Task: estimate the GGA-PBE result for Ag2 Bi2 Cs3 K1 (space group No. 6).
Answer: mass per unit volume 5.059 g/cc, mean nearest-neighbour (NN) spacing 3.360 Å, a-axis lattice constant 7.021 Å, unit cell dimension b 6.945 Å, c 7.546 Å and β angle of the conventional unit cell 107.1 degrees

Q: What does GGA-PBEsol give for B4 C2 Hg1 Si2 Zn1 (space group No. 6)?
A: The mass per unit volume is 5.008 g/cc, the mean nearest-neighbour (NN) spacing is 1.866 Å, the a-axis lattice constant is 3.947 Å, the unit cell dimension b is 2.892 Å, the c is 11.31 Å and the β angle of the conventional unit cell is 90.54 degrees.

Q: What does GGA-PBEsol give for MgZn2Cd2O5 (space group Cm)?
A: The mass per unit volume is 5.736 g/cc, the mean nearest-neighbour (NN) spacing is 2.008 Å, the a-axis lattice constant is 11.22 Å, the unit cell dimension b is 3.336 Å, the c is 8.240 Å and the β angle of the conventional unit cell is 120.3 degrees.

Task: estimate the r2SCAN meta-GGA result for Ac1 La1 (space group No. 123).
Answer: mass per unit volume 7.339 g/cc, mean nearest-neighbour (NN) spacing 3.851 Å, average distance between Ac and its 12 nearest neighbours 3.885 Å and average distance between La and its 12 nearest neighbours 3.885 Å

Task: estimate the r2SCAN meta-GGA result for Al3 As3 Ga1 Sb1 (space group No. 38).
Answer: mass per unit volume 4.216 g/cc, mean nearest-neighbour (NN) spacing 2.487 Å, a-axis lattice constant 4.106 Å, unit cell dimension b 8.216 Å, c 11.61 Å and average distance between As and its 4 nearest neighbours 2.488 Å

Q: What does r2SCAN meta-GGA give for Mg1 S8 Sc4 Zn1 (space group No. 216)?
A: The mass per unit volume is 2.948 g/cc, the mean nearest-neighbour (NN) spacing is 2.449 Å, the a-axis lattice constant is 10.58 Å, the average distance between Mg and its 4 nearest neighbours is 2.427 Å and the average distance between Zn and its 4 nearest neighbours is 2.375 Å.

Q: What does GGA-PBEsol give for O4 Si1 Sn1 (space group No. 109)?
A: The mass per unit volume is 5.811 g/cc, the mean nearest-neighbour (NN) spacing is 1.813 Å, the a-axis lattice constant is 6.381 Å, the c is 5.917 Å and the average distance between Si and its 6 nearest neighbours is 1.843 Å.

Task: estimate the PBE+D3(BJ) result for Br2 Cl6 Hf1 Zr1 (space group No. 1).
Answer: mass per unit volume 3.707 g/cc, mean nearest-neighbour (NN) spacing 2.418 Å, a-axis lattice constant 6.283 Å, unit cell dimension b 6.439 Å, c 7.500 Å and mean nearest-neighbour (NN) separation for chlorine 2.407 Å

Q: What does r2SCAN meta-GGA give for S1 Se3 Yb4 (space group No. 221)?
A: The mass per unit volume is 8.346 g/cc, the mean nearest-neighbour (NN) spacing is 2.881 Å, the a-axis lattice constant is 5.761 Å, the average distance between Se and its 6 nearest neighbours is 2.881 Å and the average distance between S and its 6 nearest neighbours is 2.881 Å.

Q: What does GGA-PBE give for C3 Ge5 Si6 Sn2 (space group No. 5)?
A: The mass per unit volume is 4.477 g/cc, the mean nearest-neighbour (NN) spacing is 2.151 Å, the a-axis lattice constant is 10.53 Å, the unit cell dimension b is 10.76 Å, the c is 7.257 Å and the β angle of the conventional unit cell is 133.5 degrees.

Task: estimate the DFT-LDA result for Ge3 S4 Se4 Si1 (space group No. 1).
Answer: mass per unit volume 4.064 g/cc, mean nearest-neighbour (NN) spacing 2.229 Å, a-axis lattice constant 6.040 Å, unit cell dimension b 6.062 Å, c 7.807 Å and average distance between Ge and its 4 nearest neighbours 2.304 Å

Q: What does GGA-PBEsol give for As4 Bi1 Ga4 In4 Sb3 (space group No. 160)?
A: The mass per unit volume is 5.812 g/cc, the mean nearest-neighbour (NN) spacing is 2.554 Å, the a-axis lattice constant is 8.668 Å, the c is 21.24 Å, the average distance between Bi and its 4 nearest neighbours is 2.740 Å and the average distance between Sb and its 4 nearest neighbours is 2.696 Å.

Q: What does r2SCAN meta-GGA give for Ge1 O8 Si1 Th2 (space group No. 119)?
A: The mass per unit volume is 6.875 g/cc, the mean nearest-neighbour (NN) spacing is 1.809 Å, the a-axis lattice constant is 7.210 Å, the c is 6.437 Å, the average distance between Si and its 4 nearest neighbours is 1.644 Å and the average distance between Ge and its 4 nearest neighbours is 1.749 Å.

Task: estimate the GGA-PBE result for Ni2Pt4GeSi5 (space group Pm).
Answer: mass per unit volume 10.86 g/cc, mean nearest-neighbour (NN) spacing 2.409 Å, a-axis lattice constant 5.964 Å, unit cell dimension b 3.416 Å, c 8.344 Å and β angle of the conventional unit cell 91.80 degrees

Task: estimate the GGA-PBE result for F6 K2 Mg1 Zn1 (space group No. 225).
Answer: mass per unit volume 3.423 g/cc, mean nearest-neighbour (NN) spacing 2.197 Å, a-axis lattice constant 8.178 Å, average distance between Mg and its 6 nearest neighbours 2.016 Å and average distance between Zn and its 6 nearest neighbours 2.073 Å

Task: estimate the GGA-PBE result for orthorhombic magnesium silicon nitride.
Answer: mass per unit volume 3.063 g/cc, mean nearest-neighbour (NN) spacing 1.840 Å, a-axis lattice constant 5.321 Å, unit cell dimension b 6.506 Å, c 5.038 Å and average distance between Si and its 4 nearest neighbours 1.767 Å
In experiments on MgSiN2 (Pna21), the density is 3.12 g/cm³ (X-ray density, X-ray powder diffraction) and a = 5.271, b = 6.469, c = 4.984 Å (10 K, time-of-flight neutron powder diffraction, on the paper's own axes).

Task: estimate the GGA-PBEsol result for KNa (space group Pm-3m).
Answer: mass per unit volume 0.993 g/cc, mean nearest-neighbour (NN) spacing 4.070 Å, average distance between K and its 8 nearest neighbours 4.070 Å and average distance between Na and its 8 nearest neighbours 4.070 Å

Q: What does GGA-PBE give for Ga1 In3 O6 (space group No. 8)?
A: The mass per unit volume is 6.206 g/cc, the mean nearest-neighbour (NN) spacing is 1.999 Å, the a-axis lattice constant is 13.33 Å, the unit cell dimension b is 3.343 Å, the c is 6.265 Å and the β angle of the conventional unit cell is 102.0 degrees.

Task: estimate the GGA-PBE result for Ba2PbTi3O9 (space group P3m1).
Answer: mass per unit volume 6.449 g/cc, mean nearest-neighbour (NN) spacing 2.035 Å, a-axis lattice constant 5.696 Å, c 7.052 Å, average distance between Ba and its 12 nearest neighbours 2.864 Å and average distance between Pb and its 12 nearest neighbours 2.869 Å

Task: estimate the GGA-PBE result for Al1 In1 N3 Sc1 (space group No. 11).
Answer: mass per unit volume 5.739 g/cc, mean nearest-neighbour (NN) spacing 2.157 Å, a-axis lattice constant 5.502 Å, unit cell dimension b 3.154 Å, c 7.627 Å and β angle of the conventional unit cell 90.44 degrees

Q: What does GGA-PBE give for LuAlGa2O6 (space group Cm)?
A: The mass per unit volume is 6.240 g/cc, the mean nearest-neighbour (NN) spacing is 1.903 Å, the a-axis lattice constant is 12.60 Å, the unit cell dimension b is 3.161 Å, the c is 5.999 Å and the β angle of the conventional unit cell is 103.0 degrees.

Q: What does GGA-PBEsol give for Fe1 Mn1 Rh2 (space group No. 225) (remark: doubtful)?
A: The mass per unit volume is 9.897 g/cc, the mean nearest-neighbour (NN) spacing is 2.584 Å, the a-axis lattice constant is 5.967 Å, the average distance between Fe and its 8 nearest neighbours is 2.584 Å and the average distance between Mn and its 8 nearest neighbours is 2.584 Å.

Task: estimate the GGA-PBEsol result for In9AlGa2N12 (space group P31m).
Answer: mass per unit volume 6.617 g/cc, mean nearest-neighbour (NN) spacing 2.056 Å, a-axis lattice constant 5.949 Å, c 11.20 Å, average distance between Al and its 4 nearest neighbours 1.975 Å and average distance between Ga and its 4 nearest neighbours 2.041 Å

Q: What does GGA-PBE give for Ge1 O8 Si1 Sn2 (space group No. 6)?
A: The mass per unit volume is 6.040 g/cc, the mean nearest-neighbour (NN) spacing is 1.917 Å, the a-axis lattice constant is 4.555 Å, the unit cell dimension b is 3.039 Å, the c is 9.257 Å and the β angle of the conventional unit cell is 90.52 degrees.